Computed values

Within DFT (r2SCAN), ZnK2GeO4 [No. 82] is found to have a density-of-states mass of the electrons of 0.41 mₑ, an electron mass in the lightest direction of 0.40 mₑ, an electron mass in the heaviest direction of 0.42 mₑ, an electrons' distance to the next band at their edge of 3.72 eV, a density-of-states mass of the holes of 6.23 mₑ and a hole mass in the lightest direction of 4.58 mₑ.
As measured, Sn3Zr5 (P63/mcm) has a formation enthalpy of -570 kJ/mol, or -0.738 eV per atom. Within r2SCAN+rVV10, Sn3Zr5 [No. 193] is found to have a formation energy of -0.67 eV per atom.
Within DFT (r2SCAN), Be2Zr [No. 194] is found to have a formation energy of -0.19 eV per atom.
Within DFT (r2SCAN), Ta2CN [R-3m] is found to have a width of the hyperbolic range of photon energy of 0.72 eV, a chroma C* of 3, a lightness L* of 85, a redness a* of 2, a yellowness b* of 3 and a least plasma energy over polarisations of 4.40 eV.